Calculated properties

crystal; space group; system; method; remark; result; experiment
ScCr2AlO6; R3; -; r2SCAN+rVV10; -; net magnetic moment 0.60 μB/atom; -
BiSc₂NaO₆; R3, No. 146; -; hybrid DFT (HSE06); -; formation energy -2.41 eV/atom; -
Pb₅S₂Se₂Te; C2/m, No. 12; uniaxial strain ε = -0.75% along [010]; evGW0@r2SCAN; -; computed smallest direct gap 0.751 eV; -
CdBa₂SeO₆; Fm3̄m, No. 225; -; rev-vdW-DF2; -; "longitudinal speed of sound in a polycrystal 5.552 km/s; transverse speed of sound in a polycrystal 3.093 km/s; elastic Debye temperature 427.0 K"; -
Pb₅CoGd; P4/mmm, No. 123; biaxially strained by +1% in the (001) plane; hybrid DFT (HSE06); -; computed band gap 0.00 eV; -
Ba2Sc2O5; P21/c; -; DFT-LDA; -; computed band gap 3.21 eV; -
Sr2HgGe; Pm-3m; -; DFT (r2SCAN); doubtful: two programs disagree under PBEsol; refractive index at 193 nm 1.060; -
AlLi₃La₂Ge₄; P4̄m2, No. 115; -; WC; -; density of states within about 0.2 eV of the Fermi level 0.123 states/eV per atom; -
Mg3BN3; P4/mmm; -2% biaxial strain in the (001) plane; DFT (r2SCAN); -; "median energy of the optical transitions 7.992 eV; energy relative to the unstrained cell 8.731 meV/atom; mean in-plane stress, positive in tension -6.635 GPa"; -
IrCo₃Mo₄; Pmm2, No. 25; -; DFT (PBEsol); -; density of states within about 0.2 eV of the Fermi level 0.921 states/eV per atom; -
V2Ni3Pd3; Fmmm; -; DFT (r2SCAN); -; "longitudinal speed of sound in a polycrystal 5.543 km/s; transverse speed of sound in a polycrystal 2.835 km/s; elastic Debye temperature 403.1 K"; -
AlPt₂Ti; Fm3̄m, No. 225; -; PET-OMAD-S (machine-learned potential); -; formation energy -0.92 eV/atom; -
B2Al5As4Bi3; R3m; at 1 GPa; SCAN+rVV10; -; volume 23.2 Å³/atom; -
Nb₃WC₂N₂; P3m1, No. 156; -; DFT (PBEsol); -; "density of states within about 0.2 eV of the Fermi level 0.275 states/eV per atom; shear modulus (Hill average) 207.5 GPa; Young's modulus (Hill average) 516.0 GPa; elastic constant C11 588.3 GPa; elastic constant C12 223.8 GPa; elastic constant C13 143.0 GPa"; -
Fe₃DyB₂; P6/mmm, No. 191; -; DFT (r2SCAN); doubtful; density of states within about 0.2 eV of the Fermi level 1.039 states/eV per atom; -
WS₃ (tungsten(VI) sulfide); Pbcn, No. 60; P = 1 GPa; rev-vdW-DF2; -; hole mass (harmonic mean over directions) 0.929 m_e; -
VBaAsO₆; P3̄1m, No. 162; -; DFT (PBEsol); -; formation energy -2.20 eV/atom; -
ZnCuS₂O₈; C2/m, No. 12; biaxially strained by +2.25% in the (001) plane; hybrid DFT (HSE06); -; "longest distance from O to its first shell of neighbours 1.487 Å; strain normal to the (001) plane -1.588 %"; -
SnGeSeTe; R3m; -; hybrid DFT (HSE06); -; computed band gap 0.64 eV; -
SrMgHg2In2; P-3m1; on the lattice of SrMgAg2In2; WC; -; density of states within about 0.2 eV of the Fermi level 0.359 states/eV per atom; -
CoTaSe₅; Cmcm, No. 63; -; DFT (r2SCAN); -; density of states within about 0.4 eV of the Fermi level 0.568 states/eV per atom; -
Sn₂S₂SeTe; P2₁/m, No. 11; -; DFT (PBEsol); -; mean distance from the Sn site to its 6 nearest neighbours 2.711 Å; -
VNb₂C; P6₃/mmc, No. 194; -; optB86b-vdW; -; net magnetic moment 0.42 μB/atom; -
C₁₂H₄I₄O₂S₄; P1̄, No. 2; P = 1.5 GPa; r2SCAN+D3(BJ); -; "lattice constant a 6.710 Å; lattice constant b 7.226 Å; lattice constant c 9.559 Å; density 3.366 g/cm³; mean distance to the nearest neighbour 1.424 Å; shortest distance from S to its first shell of neighbours 1.715 Å"; C12H4I4O2S4 (P-1): a = 7.1, b = 7.729, c = 9.751 Å (single crystal, 300 K, synchrotron single-crystal X-ray diffraction, on the paper's own axes)